Within GGA-PBEsol, Ag2InYBa2S2Se4 in C2/m is found to have a calculated band gap of 0.6 eV. Within HSE, Ni2Pd2Cu in Cmcm (remark: doubtful: the cell isn't fully relaxed) is found to have a calculated band gap of 0.0 eV. the (1 0 0) CoNd2BaO5 surface in Immm (3.7 Å film) was studied in PBEsol+U, where its calculated band gap equals 0.4 eV. BaSrPt2Al12 in I4/mmm was studied in SCAN, where its calculated band gap equals 0.0 eV. Hg3CdSe3Te in R3m was studied in GGA-PBEsol, where its calculated band gap equals 0.0 eV. Within GGA-PBEsol, the (10-10) surface of MgYNi2Si2 in P-3m1 (7.0 Å film) is found to have a calculated band gap of 0.0 eV. the (1 0 0) Pd3Te2 surface in Cmcm (3.9 Å film) was studied in PBEsol+DMFT, where its calculated band gap equals 0.0 eV. delafossite CuScO2 in R-3m was studied in HSE, where its calculated band gap equals 3.6 eV. Experiment gives it an optical gap of 3.88 eV (3-layer polytype, powder, UV-vis absorption spectra). A 2D sheet of W2NbS5Te in Cm (2 layers) was studied in HSE06+D3(BJ), where its calculated band gap equals 0.0 eV. the (11-20) Si4C surface in R-3m (5.2 Å film) was studied in GGA-PBEsol, where its calculated band gap equals 0.0 eV. Measurements on Si0.8C0.2 (alloy, amorphous) find a band gap of 2.0 eV (film, plasma-deposited from SiH4 and C2H4). the (1 1 0) HgAg2GeS2Te2 surface in Fmm2 (15.0 Å film) was studied in HSE, where its calculated band gap equals 1.2 eV. Within WC, Fe4PdPtB4 in P4/m is found to have a calculated band gap of 0.0 eV. SnRuMnTi in F-43m was studied in MVS (remark: doubtful), where its calculated band gap equals 0.0 eV. The (100) surface of K4OBr2 in I4/mmm (10.2 Å film) was studied in HSEsol+SOC, where its calculated band gap equals 2.2 eV. Rh5CoZr2Ti4 in I4/mmm was studied in r²SCAN, where its calculated band gap equals 0.0 eV. Within HSE, the (1 0 0) MgK2H4 surface in I4/mmm (10.0 Å film) is found to have a calculated band gap of 3.4 eV. Within LDA, the (110) surface of LiMgN in F-43m (3.5 Å film) is found to have a calculated band gap of 1.2 eV. In experiments on bulk LiMgN (alloy, Fm-3m), the band gap is 3.2 eV (photoacoustic spectroscopy). A (10-10) surface slab of Bi2PdCa6 (about 7 Å thick (on the ordered crystal's own axes)) was studied in GGA-PBEsol, where its calculated band gap equals 0.0 eV. Zr2Ni7 in C2/m was studied in GGA-PBEsol, where its calculated band gap equals 0.0 eV. The (100) surface of YScIn2N4 in I-4m2 (9.4 Å film) was studied in HSE, where its calculated band gap equals 1.8 eV. Within r2SCAN+SOC, the (1 0 0) Ta3Zr2Ge4 surface in P2_1/c (13.0 Å film) is found to have a calculated band gap of 0.0 eV. Within HSE, the (1 0 0) wurtzite-derived Mg2SbN3 surface (5.1 Å film) is found to have a calculated band gap of 2.4 eV. The (010) surface of Pb3CdSeTe3 in Cm (4.4 Å film) was studied in HISS, where its calculated band gap equals 2.4 eV. Mo3CoNi2Si3 in Imm2 was studied in HSE, where its calculated band gap equals 0.0 eV. The (100) surface of InPS2Se2 in C2 (5.9 Å film) was studied in HSE, where its calculated band gap equals 1.9 eV. A sheet of MgPt3O8 in R-3m (2 layers) was studied in GGA-PBEsol, where its calculated band gap equals 0.0 eV. Within GGA-PBEsol, Mg3Se2Te in Cc is found to have a calculated band gap of 2.2 eV. Within r²SCAN, the (1 1 0) ScLa4 surface in I4/mmm (10.2 Å film) is found to have a calculated band gap of 0.0 eV. Within HSE, Pt3Ru2 in R-3m is found to have a calculated band gap of 0.0 eV. Within HSE, BaSrLa2N2Se2 in Pc is found to have a calculated band gap of 2.2 eV. Within r²SCAN, the (1 1 0) AlRu2Ta3 surface in P4/mmm (8.4 Å film) is found to have a calculated band gap of 0.0 eV. Within GGA-PBEsol, the (11-20) surface plane of yttrium selenide fluoride (YSeF) in P6_3/mmc (5.9 Å film) is found to have a calculated band gap of 2.1 eV.